FePTe3 in C2/m, two-dimensional (2D) nanosheet, 2-layer-thick film; DFT (PBEsol) (remark: doubtful); E_vac − E_F 4.67 eV
TaWS4, two-dimensional (2D) nanosheet; DFT-LDA; E_vac − E_F 6.10 eV
(110)-oriented AuAgZn2 surface in Fm-3m, 6.6 Å thick; r²SCAN+rVV10 (remark: doubtful: it includes the strain energy of another functional's geometry); surface energy γ 1.13 J m-2
NbWAl6 in P4/mmm, neutral Nb vacancy, 32-atom cell; DFT (PBEsol) (remark: doubtful: the average over energy may be far from the value at the Fermi level itself, and can even change the other way); density of states within about 0.4 eV of the Fermi energy 0.393 states/eV per atom
MnFeNi in P3m1; MACE-MPA-0 (machine-learned potential); VRH shear modulus G 74.09 GPa; E_Hill 186.5 GPa; second-order elastic constant C11 245.1 GPa; second-order elastic constant C12 84.87 GPa; second-order elastic constant C13 49.31 GPa; second-order elastic constant C33 302.7 GPa; vs experimental value: MnFeNi (alloy, Fm-3m): shear modulus = 76.1 GPa (293 K)
(010)-oriented Sn2STe surface in Cm, 6.4 Å thick; r2SCAN meta-GGA; ionization energy 4.32 eV
Mg2Zn5O7 in R3m, Zn-site Cu (Cu_Zn) (site 5 of 5), site fraction 1/15; vdW-DF-cx (remark: doubtful: it includes the strain energy of another functional's geometry); ΔE_sub 2.84 eV
(11-20)-oriented MoSiC2 surface in P3m1, 6.2 Å thick; PET-MAD-S 1.6 (machine-learned potential); surface energy γ 1.92 J m-2
CoPtNiAl3 in C2/m, Pt-site Ir (Ir_Pt), site fraction 1/4; r2SCAN meta-GGA; density of states within about 0.4 eV of the Fermi energy 0.294 states/eV per atom; spin polarization near E_F -3.28 %; maximum local spin moment 1.294 μB
GaAlPSb in R3m; DFT (PBEsol); cell parameter a 4.102 angstrom; length of lattice vector c 20.21 angstrom
BaMnGe in P4/nmm; DFT (PBE) (remark: doubtful: this method may have relaxed the cell to another structure than the given one); total magnetic moment per atom 0.76 μB per atom
ScTaFeCo in P4mm, (110) surface, 8.7 Å film; DFT (PBE); E_vac − E_F 4.11 eV
CoCu in P-3m1, (10-10) surface, 4.4 Å film; DFT (PBE); density of states within about 0.2 eV of the Fermi energy 0.904 states/eV per atom; spin polarization near E_F -67.83 %; maximum local spin moment 1.851 μB
SnGeO4 in P2/c, neutral Sn vacancy (V_Sn), supercell of 24 atoms; r2SCAN meta-GGA (remark: doubtful); maximum local spin moment 0.702 μB
Bi3Te2Se in P3m1; PBE+D3(BJ); cell parameter a 4.355 angstrom; length of lattice vector c 23.42 angstrom
(110)-oriented ScAlN2 surface in P4/mmm, 6.4 Å thick; DFT (PBEsol); E_vac − E_CBM 2.35 eV